Calculated properties

At the r²SCAN level, Li$_{4}$P$_{2}$Zn in R3m shows a calculated density of 2.61 g/cm³, a decomposition energy (negative if stable) of 26 meV atom⁻¹ and an atomization energy per atom of 2.79 eV atom⁻¹. At the PBEsol, quasi-harmonic to first order level, C$_{2}$OsPr in Amm2 shows a direction-averaged linear CTE at room temperature from PBEsol of 6.2 ppm/°C, a DFT-PBEsol average linear TEC in the range 300–1000 K of 6.9 ppm/°C and a PBEsol Grüneisen parameter γ at room temperature of 1.29. According to r²SCAN, B$_{2}$KRh$_{2}$ in I4/mmm has a volume per atom of 17.9 Å^3/atom. At the r²SCAN level, CuHoS$_{2}$ in Pnma (remark: without LO-TO splitting) shows a highest-frequency Γ mode without LO–TO splitting of 369 1/cm. According to r²SCAN, BiHgLi in F$\bar{4}$3m has a calculated density of 8.72 g/cm³, an atomization energy per atom of 1.71 eV atom⁻¹ and an electronic DOS g(E$_{F}$) of 0.122 per eV per atom. According to r²SCAN, CoH$_{6}$NaSr in F$\bar{4}$3m has a maximum electromechanical coupling coefficient k_t² of 1.0 %, a largest d$_{33}$ over all crystal orientations of 4.4 pC/N, a highest longitudinal piezoelectric stress constant of 0.23 C m⁻², a max. clamped-film piezoelectric constant e31,f of 0.22 C m⁻², a highest longitudinal piezoelectric g constant of 61.0 mV m/N and a max. harvester FoM e$_{31}$,f²/ε of 0.7 GPa. According to r2SCAN, from the optical spectrum, NiScSi$_{3}$ in Cmmm has a Drude plasma frequency of 4.20 eV. At the r²SCAN level, BaPtAs in P-6m2 shows a volume per atom of 26.1 Å^3/atom. According to r2SCAN+rVV10, BrMg$_{3}$NO in R3m has an enthalpy of formation of -1.73 eV atom⁻¹. According to RPBE, BIr$_{3}$Sc in Pm$\bar{3}$m (compare: mixture) has a RPBE equilibrium volume of 14.44 Å^3/atom and a ΔE$_{f}$ (RPBE) of -0.642 eV atom⁻¹. As measured, it has a volume of 12.79 Å³/atom (diffraction). At the r²SCAN level, BaGa in Pm-3m shows a calculated density of 4.95 g/cm³, a decomposition energy (negative if stable) of 125 meV atom⁻¹, an atomization energy per atom of 2.80 eV atom⁻¹ and an electronic DOS g(E$_{F}$) of 0.04 per eV per atom. According to r²SCAN, 1H-AlCaSi has a bulk resistivity at room temperature of 47.0 μΩ-cm.